First-principles data

HSE06@PBE gives a free-standing 2D crystal of WMoO6 (uniaxial ΔL/L_0 = +2% along the in-plane direction orthogonal to a shortest lattice vector) a computed bandgap energy of 3.3 eV.
PBEsol gives Sn2Ge3Te5 [C2/m] ((001) plane strained biaxially by +1.5%) a computed bandgap energy of 0.0 eV.
mBJ predicts that Si3P4 [P6_3/m] (pressurized to 1 GPa) has a computed bandgap energy of 0.5 eV.
HSE06 gives Ce2ZnZrO6 [Fm-3m] a computed bandgap energy of 3.4 eV.
PBE+D4 gives Ag3IBr2 [P-3m1] a computed bandgap energy of 0.6 eV.
GFN1-xTB (tight binding) predicts that ZrSe2 (zirconium(IV) selenide) [P2_1/c] has a computed bandgap energy of 0.6 eV. Experiment gives ZrSe2 (1T, P-3m1) a band gap of 1.2 eV.
B3LYP gives Pb3CdTe4 [Imma] (-0.8% biaxial strain in the (100) plane) a computed bandgap energy of 0.9 eV.
LDA (VWN) predicts that BN [Fmm2] (+2.4% uniaxial strain along [100], other dimensions held) has a computed bandgap energy of 3.2 eV. Experimentally, unstrained BN (hexagonal, P63/mmc) has a band gap of 6.4 eV (approximate).
RPBE predicts that LaO (lanthanum monoxide) [Fm-3m] (using the SmO cell parameters) has a computed bandgap energy of 0.0 eV. Experimentally, unstrained LaO (NaCl type, Fm-3m) has a band gap of 0 eV (metallic, no gap).
GW (G0W0@PBE) predicts that corundum-type diindium trioxide [R-3c] has a computed bandgap energy of 2.3 eV. In experiments on it, the optical gap is 3.08 eV (rhombohedral (corundum-type), from the matched diffraction card and hexagonal indexing, powder, UV-visible absorption).
SCAN gives PtNiSi4 [R-3m] a computed bandgap energy of 0.0 eV.
revPBE gives cubic perovskite strontium titanium trioxide a computed bandgap energy of 1.9 eV. When it is measured, the band gap is 3.3 eV (cubic perovskite, indirect, approximate).
r²SCAN predicts that LiF [Fm-3m] (at 10 GPa) has a computed bandgap energy of 11.7 eV. Measurements on LiF (NaCl structure, Fm-3m) at ambient pressure find a band gap of 13.6 eV.
r2SCAN+rVV10 predicts that Ta6GeSi [Pm-3] ((001) plane strained biaxially by +2%) has a computed bandgap energy of 0.0 eV.
LAK gives Pb4Sn2S4TeSe [Amm2] a computed bandgap energy of 1.2 eV.
HSEsol gives NiIn2S4 [Fd-3m] a computed bandgap energy of 0.0 eV.